At the LDA level, ordered Ga0.8Al0.2P in #160 shows a volume of 19.7 Å³/atom.

At the LDA level, Al4CoRhRu2 in #123 (remark: doubtful) shows a density of states within about 0.2 eV of the Fermi level of 0.507 states/eV per atom.

At the LDA level, TaBiPb2O6 in #225 shows a formation energy of -1.89 eV/atom.

According to MACE-MPA-0 (machine-learned potential), TaHfGe2 in #123 has a volume of 18.7 Å³/atom.

At the MACE-MPA-0+D3(BJ) (machine-learned potential) level, KH2OCl in #63 shows a volume of 18.2 Å³/atom.

According to LDA, Sn2Ba3O7 in #139 (remark: doubtful: it includes the strain energy of another functional's geometry) has a formation energy of -2.68 eV/atom.

According to PBE, Al2CuAg in #160 (-1% biaxial strain parallel to (11-20)) (remark: doubtful) has a mean Fermi velocity of 8.057 10⁵ m/s.

According to rev-vdW-DF2, CdSiAsCl in #156 (pressure: 4 GPa) has a change in volume of -8.536 %.

According to SevenNet-l3i5 (machine-learned potential), WVGeSi3 in P4mm has an elastic constant C44 of 112.0 GPa.

At the r2SCAN level, Co2RuSi6 in #164 shows a lattice constant a of 3.770 Å, a lattice constant c of 9.692 Å, a density of 5.394 g/cm³ and a mean distance to the nearest neighbour of 2.286 Å.

At the SevenNet-0 (machine-learned potential) level, Ru2SrBaO6 in #225 shows a lowest optical phonon at the zone centre (negative if imaginary) of -134.3 cm⁻¹.

According to MACE-MPA-0 (machine-learned potential), SnSrAu2O4 in #164 has a bulk modulus of 58 GPa.

At the GW (G0W0 from PBE) level, GaSb (pressure: 4 GPa) shows a computed band gap of 0.97 eV. Experiment gives GaSb (sphalerite, F-43m) at ambient pressure a band gap of 0.7 eV.

According to LDA+SOC, Al2SSe2 in #156 (pressure: 3 GPa) (remark: doubtful: the gap is so narrow that the bands may be crossed or inverted) has a computed smallest direct gap of 1.160 eV.

According to PET-OMat-S (machine-learned potential), rutile FeF2 in #136 (uniaxial [100] strain of +2%) has a volume of 12.8 Å³/atom. In experiments on unstrained FeF2 (P42/mnm), the volume is 12.17 Å³/atom (diffraction).

According to PBEsol, Ca2BaF6 in #164 ((0001) in-plane biaxial strain of +1.6%, no out-of-plane cell relaxation) has a computed band gap of 6.46 eV.

At the rev-vdW-DF2 level, WOSe in P-6m2 (-1.5% uniaxial strain along [0001]) shows a lowest optical phonon at the zone centre (negative if imaginary) of 18.58 cm⁻¹.

According to MACE-MPA-0 (machine-learned potential), ZnCaO2 in #160 has a formation energy of -2.17 eV/atom.

According to PBEsol, GeSi2N4 in Pm has an electron effective mass of 0.41 m_e.

According to HSE06@PBE, ordered In0.75Ga0.25S in #8 (keeping the In3GaSe4 lattice) has a computed band gap of 1.05 eV.

According to PBE, CoZr4Sb in #124 has a largest spin moment on one atom of 0.000 μB.

According to PBE, GaY3N4 in #156 (pressure: 8 GPa) has a lattice constant a of 3.814 Å, a lattice constant c of 9.724 Å, a density of 5.319 g/cm³, a mean distance to the nearest neighbour of 2.164 Å, a shortest distance from Ga to its first shell of neighbours of 2.011 Å and a longest distance from Ga to its first shell of neighbours of 2.011 Å.

According to MACE-MPA-0 (machine-learned potential), Ti2PbSrO6 in #107 has a volume of 12.7 Å³/atom.

At the r2SCAN level, In2Ag2AsF in #99 (pressure: 10 GPa) shows a density of states within about 0.2 eV of the Fermi level of 0.251 states/eV per atom.